PBEsol run on Zr₄TiNb₃Ge₄ in I4̄2m (remark: without LO-TO splitting) finished: top optical phonon = 316 cm⁻¹
r2SCAN run on Ta2CoAl3 in R-3m (remark: without LO-TO splitting) finished: top optical phonon = 557 cm⁻¹
PBEsol run on AlHfTaO₆ in P4₂nm, in the unit cell of ScHfTaO₆ (remark: without LO-TO splitting) finished: top optical phonon = 750 cm⁻¹
PBEsol run on Ba₅In in P4/mmm, under biaxial strain of +2.4% in the (100) plane (remark: without LO-TO splitting) finished: top optical phonon = 84 cm⁻¹
r2SCAN run on B2 rhodium aluminide, +1% uniaxial strain parallel to [110] (remark: without LO-TO splitting) finished: top optical phonon = 295 cm⁻¹
HSE06 run on Ta2BeNb3 in R-3m (remark: without LO-TO splitting) finished: top optical phonon = 604 cm⁻¹
r2SCAN run on ZrTiPt2Si2 in P-4m2, -2.4% biaxial strain in the (100) plane (remark: without LO-TO splitting) finished: top optical phonon = 382 cm⁻¹
CHGNet 0.3.0 (machine-learned potential) run on Ni4N in Pm-3m, -1.2% biaxial strain in the (001) plane (remark: without LO-TO splitting) finished: top optical phonon = 397 cm⁻¹
SevenNet-l3i5 (machine-learned potential) run on wolframite nickel tungstate, under biaxial strain of +3% in the (100) plane (remark: not the ground state; without LO-TO splitting) finished: top optical phonon = 838 cm⁻¹ [expt.: unstrained NiWO4 (monoclinic wolframite, P2/c): highest zone-centre phonon 892 cm⁻¹ (single crystal, 300 K, polarized Raman scattering)]
PET-OMAD-S (machine-learned potential) run on CdGa₃ in P4/mmm (remark: without LO-TO splitting) finished: top optical phonon = 141 cm⁻¹
AM05 run on HfTi₂InB in P4/mmm (remark: without LO-TO splitting) finished: top optical phonon = 687 cm⁻¹
r2SCAN run on GeSi₅ in I4̄m2, under an applied pressure of 1 GPa (remark: without LO-TO splitting) finished: top optical phonon = 511 cm⁻¹